- RbSbO2 (space group C2/c): r2SCAN+D3(BJ)-ATM volume 20.5 Å³/atom
- ordered Ga0.4Al0.6P0.2Sb0.3As0.5 (space group #5): MACE-MPA-0 (machine-learned potential) volume 24.6 Å³/atom
- RuMo4Nb5 (space group #123): PBEsol volume 16.2 Å³/atom
- CoZn3F8 (space group #12): PBEsol volume 11.5 Å³/atom
- Au (space group R-3m): r²SCAN volume 17.6 Å³/atom; vs experiment: Au (Fm-3m): volume 16.96 Å³/atom (diffraction)
- AuNb3 (space group #123): PET-OMAD-S (machine-learned potential) volume 17.4 Å³/atom; vs experiment: AuNb3 (Pm-3n): volume 17.66 Å³/atom (diffraction)
- HfS2 (space group #227): r²SCAN volume 23.0 Å³/atom
- AlPd3Ni4 (space group #69): EAM (force field) volume 13.3 Å³/atom
- PdRhRu12 (space group P2/m): HSE06 volume 13.4 Å³/atom
- RhCr (space group #65): PBEsol volume 12.5 Å³/atom
- VZr2S4Te2 (space group #8): r2SCAN+D3(BJ) volume 25.2 Å³/atom
- TlAgO2 (space group #166): SevenNet-0 (machine-learned potential) volume 17.1 Å³/atom